Computed values

* AgYS2 [R-3m], no spin: r2SCAN+rVV10 theoretical density 5.13 g/cm³, cohesion energy 4.96 eV/atom
* VCr4 [I4/mmm]: PBE calculated energy gap 0.00 eV
* TiRuBe2 [Fm-3m]: r²SCAN formation energy per atom -0.32 eV/atom
* Li2HfTeO6 [R3]: HSE06 calculated energy gap 5.15 eV [experiment: band gap 3.98 eV (powder)]
* GaBO3 [P6322]: r²SCAN atomic volume 8.7 Å3/atom [experiment: GaBO3 (R-3c): volume 8.53 Å³/atom (100 K, diffraction)]
* Rb2CrCl4 [Cmce]: r2SCAN+rVV10 fit to orders, Monte Carlo Curie temperature T_C by total-energy mapping 207 K [experiment: Curie temperature 52.4 K (orthorhombically distorted K2NiF4 type)]
* Mg2SnS4 [Pmn21]: r²SCAN calculated minimum direct energy gap 2.96 eV [experiment: Mg2SnS4 (orthorhombic, Pnma): band gap 2.05 eV (approximate)]
* Te11Cl2 [C2]: r2SCAN+D3 theoretical density 5.57 g/cm³
* BiTeI [P3m1]: HSE06 calculated minimum direct energy gap 1.87 eV [experiment: BiTeI (P-3m1): band gap 0.38 eV]
* Fe3Si [Pm-3m]: r²SCAN bulk modulus K 168 GPa
* GeSiH2Cl6 [Cm]: r2SCAN+rVV10 net spin moment 0.00 μB per atom
* V3Ni12Rh8B6 [Fm-3m]: the learned potential PET-OMATPES (at r2SCAN's structures) MLIP formation energy -0.372 eV/atom, ML-potential energy difference with respect to the mixture or the alternative candidate -29 meV per atom, MLIP pressure at the DFT cell 0.6 GPa